First-principles data

According to LDA, CdPb (P4/mmm) (remark: doubtful: it includes the strain energy of another functional's geometry) has a mixing energy relative to Pb and Cd in the Fm-3m structure of 74.54 meV atom⁻¹. At the r²SCAN level, zinc-blende GaP (F-43m) (-1.6% biaxial strain in the (001) plane) shows a cell volume per atom of 19.9 Å³/atom. Experiment gives unstrained GaP (F-43m) a volume of 20.24 Å³/atom (diffraction). According to PBEsol, TiRuAl (I4mm) has a bulk modulus of 175 GPa. At the HSE06@PBE level, SrGaSnH (P3m1) shows a calculated minimum direct energy gap of 1.118 eV. According to PBEsol, hcp metallic lithium (P6_3/mmc) has a phonon-limited basal-plane resistivity at 300 K of 10.27 uOhm cm, a 300 K lattice-scattering resistivity along c of 9.668 uOhm cm, an electron-phonon mass enhancement parameter λ of 0.375 and an electron mean free path λ (300 K) of 10.39 nm. In experiments on Li (Im-3m), the resistivity is 8.55 μΩ cm (273 K, conductivity). In experiments on Li (bcc, Im-3m), the resistivity is 8.55 μΩ cm (273 K). In experiments on Li (phase not stated), the electron–phonon coupling constant is 0.41 (empirical, from tunnelling, Tc and specific heat). According to PET-OMAD-S (machine-learned potential), ordered ZnTe0.75Se0.25 (P-43m) has a bulk modulus of 51 GPa. At the PBEsol level, Cs2RbI3 (P-3m1) shows a longitudinal wave velocity of the polycrystalline aggregate of 2.257 km/s, a polycrystalline transverse sound velocity of 1.294 km/s and a Debye temperature derived from elastic moduli of 120.7 K. At the RPBE level, rock-salt NbC (Fm-3m) shows an average DOS within approximately ±0.2 eV of the Fermi level of 0.377 states/eV per atom, an average Fermi velocity of 7.929 10⁵ m/s, a direction-averaged Drude plasma frequency of 7.382 eV and a bulk resistivity × MFP, directional mean of 7.234 10⁻¹⁶ Ω m².